First-principles data

With HSE06@PBE, we obtain for ordered W0.5Mo0.5Se2 (P-6m2) a theoretical smallest direct gap of 1.873 eV. In the lab, W0.5Mo0.5Se2 (alloy, P63/mmc) shows a smallest direct gap of 1.6 eV (80 K, reflectance).
Calculations on Al2EuSi2 (P-3m1) (ε_[0001] = +1%, uniaxial) with PBE yield a largest spin moment on one atom of 6.505 μB, an energy relative to the unstrained cell of 0.462 meV/atom and a uniaxial stress, positive in tension of 0.830 GPa.
Calculations on Mo with PBEsol+SOC yield a density of states within about 0.2 eV of the Fermi level of 0.618 states/eV per atom and a mean Fermi velocity of 7.828 10⁵ m/s.
With PET-OMat-S (machine-learned potential), we obtain for GePd3Pt3Si2 (P-62m) a shear modulus (Hill average) of 47.48 GPa, a Young's modulus (Hill average) of 130.9 GPa, an elastic constant C11 of 254.8 GPa, an elastic constant C12 of 183.1 GPa, an elastic constant C13 of 141.6 GPa and an elastic constant C33 of 205.9 GPa.